First-principles data

Crystal; Space group; Functional; Remark; Result; measured
monoclinic CuC2N2S2; C2/m; r2SCAN+rVV10; -; cell volume per atom 16.4 A^3/atom; CuC2N2S2 (P-1): volume 17.25 Å³/atom (300 K, diffraction)
tetragonal In4GeSb2Se; I-42m; HSE; doubtful: the gap is so narrow that the bands may be inverted; orientationally averaged effective hole mass (harmonic average) 0.046 mₑ; -
tetragonal KTlS2; I4/mcm; r2SCAN+D3(BJ); -; formation energy -0.88 eV per atom; -
monoclinic AgAuBi2O4; C2/m; r²SCAN; -; "calculated density 9.011 g cm⁻³; average nearest-neighbor distance ⟨dNN⟩ 2.072 Å; cell parameter a 12.27 Å; b-axis lattice constant 3.544 Å; unit-cell edge length c 6.745 Å; conventional unit-cell parameter β 98.65 deg"; -